Simulation summary

Sn₆AuCo (R3̄), Ni_Co center, 1 out of 4 by DFT (r2SCAN) → lattice constant a 6.420 Å, lattice constant c 16.10 Å, mean distance from the doped site to its 6 nearest neighbours 2.526 Å, change in volume per atom -0.050 %
thallium monotelluride (C2/c), Bi_Tl center, 1 out of 16 by DFT (r2SCAN) → lattice constant a 14.63 Å, lattice constant b 13.16 Å, lattice constant c 6.321 Å, mean distance from the doped site to its 10 nearest neighbours 3.554 Å, change in volume per atom 1.707 %
ordered Ba₀.₅Sr₀.₂₅Ca₀.₂₅S (P2/m), Se_S center (next to 3 Ba, 2 Ca and 1 Sr), 25% Se doping by hybrid DFT (HSE06) → lattice constant a 7.593 Å, lattice constant b 4.373 Å, lattice constant c 7.617 Å, mean distance from the doped site to its 6 nearest neighbours 3.138 Å, change in volume per atom 2.851 %
Ir₂Ba (P4₃32) by DFT (r2SCAN) → lattice constant a 6.745 Å
Mg3Hf2TaN6 (C2/m) by DFT (r2SCAN) → lattice constant a 13.65 Å, lattice constant b 3.132 Å, lattice constant c 6.281 Å
ordered Ga₀.₇₅Al₀.₂₅P₀.₅As₀.₅ (Cmm2), O_P center, 1 out of 8 by DFT (r2SCAN) → lattice constant a 7.768 Å, lattice constant b 7.893 Å, lattice constant c 5.513 Å, mean distance from the doped site to its 4 nearest neighbours 2.244 Å, change in volume per atom -1.845 %
AlB2-type yttrium diboride, Pt_Y center, 1 out of 18 by DFT (PBEsol) → lattice constant a 3.247 Å, lattice constant c 3.814 Å, mean distance from the doped site to its 12 nearest neighbours 2.681 Å, change in volume per atom -1.899 %
Ni₅Pt₃ (C2/m) by DFT (PBEsol) → lattice constant a 11.05 Å, lattice constant b 2.640 Å, lattice constant c 8.678 Å
L12 InAg₃, Lu_Ag center, 1 out of 24 by DFT (r2SCAN) → lattice constant a 4.213 Å, mean distance from the doped site to its 12 nearest neighbours 3.039 Å, change in volume per atom 1.995 %
AuCa₆Sb₂, slab model of the (101̄0) surface, thickness ≈ 14 Å, indices referred to the ordered cell by DFT (PBEsol) → lattice constant a 4.538 Å, lattice constant b 8.216 Å, mean distance to the nearest neighbour 3.105 Å, height between the outermost atoms 12.37 Å
orthorhombic CsPbCl3 (Pnma) by DFT (PBEsol) → lattice constant a 7.998 Å, lattice constant b 11.13 Å, lattice constant c 7.720 Å; vs observed: a = 7.899, b = 11.246, c = 7.896 Å (orthorhombic perovskite (GdFeO3-type), 300 K, Pnma setting, powder XRD, on the paper's own axes)
clinopyroxene magnesium metagermanate, Mo_Mg center (site 2 of 2), 25% Mo doping by DFT (r2SCAN) → lattice constant a 9.643 Å, lattice constant b 8.992 Å, lattice constant c 5.301 Å, mean distance from the doped site to its 6 nearest neighbours 2.141 Å, change in volume per atom 3.657 %
Al₃Ti₁₀Sb₃ (P6̄2m) by DFT (r2SCAN) → lattice constant a 7.867 Å, lattice constant c 5.302 Å
Sn2SiGe2 (Cm), P substituting for Ge (next to 1 Ge, 1 Si and 2 Sn), 6.25% P by DFT (r2SCAN) → lattice constant a 21.97 Å, lattice constant b 4.237 Å, lattice constant c 5.962 Å, mean distance from the doped site to its 4 nearest neighbours 2.509 Å, change in volume per atom -0.029 %
Zn₆S₂Se₃Te (P4̄m2) by hybrid DFT (HSE06) → lattice constant a 4.026 Å, lattice constant c 16.99 Å
CaLa2O4 (Fd-3m), F substituting for O, 1 in 16 by hybrid DFT (HSE06) → lattice constant a 10.12 Å, mean distance from the doped site to its 4 nearest neighbours 2.582 Å, change in volume per atom -0.380 %